First-principles data

- MoTe2 (P63mc), sheet, 2 layers: DFT (LDA) calculated lowest direct bandgap 1.211 eV; vs experiment: MoTe2 (P63/mmc): smallest direct gap 1.06 eV (roughly, as the A exciton's energy, at an unstated temperature, by spectroscopic ellipsometry, on exfoliated multilayer flakes)
- Pd2Te3 (R-3c), (10-11) surface, 5.8 Å film: PET-MAD-S 1.6 (machine-learned potential) surface formation energy 0.46 J m⁻²
- Ca-Zn-Al compound Ca5Zn2Al (Fmmm), neutral Zn-on-Al antisite defect, relative to the pure elements, supercell of 32 atoms: optB88-vdW (remark: doubtful: it includes the strain energy of another functional's geometry) defect formation enthalpy ΔHf 0.40 eV
- Mn6CN2 (P-31m), P substituting for N, 1 in 6: r²SCAN+rVV10 DOS within ~0.4 eV of EF 0.517 states/eV per atom, spin polarization around the Fermi energy -14.46 %, total spin moment per cell 46.68 Bohr magnetons, maximum spin magnetic moment on a single atom 2.737 Bohr magnetons
- potassium hafnium niobium oxide K2HfNbO6 (Fm-3m), K-site Cs, 1 out of 8: BEEF-vdW DOS within ~0.4 eV of EF 0.533 states/eV per atom
- Ta14MoW (Cmmm): DFT-r2SCAN mean atomic volume 17.8 Å³/atom
- Mg-La-Y compound MgLaY, (100)-oriented film, thickness ≈ 8 Å, Zn substituted for the outermost Mg: MS1 work function 2.98 eV
- Ca9TeSe2C9 (P-62m): DFT-r2SCAN heat of formation -0.77 eV per atom
- CsK4CuBi2 (R-3m): DFT-r2SCAN hole conductivity effective mass (directional harmonic mean) 0.650 m_0, mixing energy relative to Cs5CuBi2 and K5CuBi2 in the R-3m structure -6.713 meV/atom
- D022 NbPd3 (I4/mmm), Cd substituting for Pd (site 1 of 2), 1 in 27: DFT-HSE06 substitution energy E_sub 0.94 eV
- magnesium nickel oxide MgNi2O4 (Cmcm), Ni-site Ge, 1 out of 12: DFT-PBEsol substitution energy E_sub -2.60 eV
- Mn2Co3Ge (P-3m1), (10-10) surface, 10.4 Å film: DFT-HSE06 (remark: doubtful: it includes the strain energy of another functional's geometry) surface formation energy 1.92 J m⁻²